| compound | space group | system | functional | remark | result | measured |
|---|---|---|---|---|---|---|
| orthorhombic TmVP4 | Pbam | - | DFT-PBE | - | formation energy -0.5 eV/atom | - |
| orthorhombic Mn3PdNi4 | Cmmm | - | DFT-PBE | - | largest spin moment on one atom 3.538 μB | - |
| trigonal CdHg2STe2 | P3m1 | - | MACE-MPA-0 (machine-learned potential) | - | shear modulus (Hill average) 13.29 GPa; Young's modulus (Hill average) 35.49 GPa; elastic constant C11 58.49 GPa; elastic constant C12 28.17 GPa; elastic constant C13 21.84 GPa; elastic constant C33 62.23 GPa | - |
| hexagonal CrTi6C4Al | P-6m2 | -0.5% biaxial strain parallel to (0001) | DFT-r2SCAN | - | density of states within about 0.4 eV of the Fermi level 0.385 states/eV per atom; spin polarisation near the Fermi level 7.06 %; largest spin moment on one atom 3.252 μB; energy relative to the unstrained cell 0.865 meV/atom; mean in-plane stress, positive in tension -2.046 GPa | - |
| trigonal HfZr2C2N | P3m1 | - | DFT-PBE | doubtful: it includes the strain energy of another functional's geometry | formation energy -1.3 eV/atom | - |
| cubic Sn3N4 | I-43d | - | HSE06@PBE | - | calculated smallest direct gap 1.045 eV | Sn3N4 (γ, spinel, Fd-3m): band gap 1.6 eV (direct, approximate) |
| pyrite-type RuSe2 | - | - | PET-OMAD-S (machine-learned potential) | without LO-TO splitting | highest zone-center phonon 271 cm-1 | - |
| Cs2Au2Br3Cl3 | Fmm2 | -1.2% biaxial strain in the (100) plane | DFT-PBE | doubtful | shortest distance from Au to its first shell of neighbours 2.360 Å; longest distance from Au to its first shell of neighbours 2.532 Å | - |
| cubic ScLiSn | F-43m | - | DFT-PBE | - | calculated band gap 0.0 eV | - |
| VPO5 | P4/n | - | DFT-PBEsol | - | formation energy -2.3 eV/atom | VPO5 (phase not stated): formation enthalpy -1658.5 kJ/mol (298 K) |
| L12 Pt3In | - | - | DFT (LDA) | - | volume 16 Å³/atom | volume 15.86 Å³/atom (diffraction) |
| trigonal Pt2SSe3 | P3m1 | - | MACE-MPA-0 (machine-learned potential) | doubtful: it includes the strain energy of another functional's geometry | energy relative to the P-3m1 order with 25% unlike pairs -0.911 meV/atom | - |
| orthorhombic Fe2PtPd | Pmmm | same cell size and shape as Fe2PtNi | DFT-PBEsol | - | magnetic moment 1.6 μB/atom | - |
| InBr | Pm-3m | - | DFT-PBE | - | density 5.028 g/cm³; mean distance to the nearest neighbour 3.470 Å; lattice constant a 4.006 Å; mean distance from the In site to its 8 nearest neighbours 3.470 Å | InBr (orthorhombic, Cmcm): density 4.96 g/cm³ |
| Ba2TiPbO6 | P4/mmm | at 8 GPa | DFT-PBEsol | - | volume 14 Å³/atom | - |
| orthorhombic In3GaTe2Se2 | F222 | - | DFT-PBE | - | longest distance from In to its first shell of neighbours 3.548 Å | - |
| monoclinic InGaSTe | Pm | +2.4% biaxial (001) strain at constant perpendicular cell length | AM05 | doubtful: the k-points may have missed a band edge, or a crossing of bands | electron effective mass 0.34 m_e | - |
| tetragonal Bi2RuVO6 | P4/mmm | pressure: 4 GPa | DFT-r2SCAN | doubtful | density of states within about 0.2 eV of the Fermi level 0.490 states/eV per atom; spin polarisation near the Fermi level 81.70 %; largest spin moment on one atom 1.137 μB | - |
| GeSnS2Se2 | - | ultrathin sheet | PBE+D3(BJ) | - | ionization potential 5.8 eV | - |
| orthorhombic VNbO4 | Cmmm | - | DFT (LDA) | - | density 5.494 g/cm³; mean distance to the nearest neighbour 1.944 Å; lattice constant a 6.527 Å; lattice constant b 6.616 Å; lattice constant c 2.910 Å; mean distance from the V site to its 6 nearest neighbours 1.936 Å | - |
| GaN | P-6m2 | - | rev-vdW-DF2 | - | bulk modulus 89 GPa | GaN (wurtzite, P63mc): bulk modulus 210 GPa (Brillouin scattering) |
| YCl3 | - | sheet, +0.75% biaxial strain in its plane | DFT-PBE | without LO-TO splitting | highest zone-center phonon 297 cm-1 | - |
| hexagonal TaSSe | P-6m2 | - | rev-vdW-DF2 | - | lowest optical phonon at the zone centre (negative if imaginary) 11.25 cm⁻¹ | - |
| cubic La3Pb | Pm-3m | - | DFT-PBEsol | - | density of states within about 0.2 eV of the Fermi level 1.372 states/eV per atom; shear modulus (Hill average) 24.46 GPa; Young's modulus (Hill average) 62.41 GPa; elastic constant C11 68.28 GPa; elastic constant C12 35.39 GPa; elastic constant C44 31.93 GPa | - |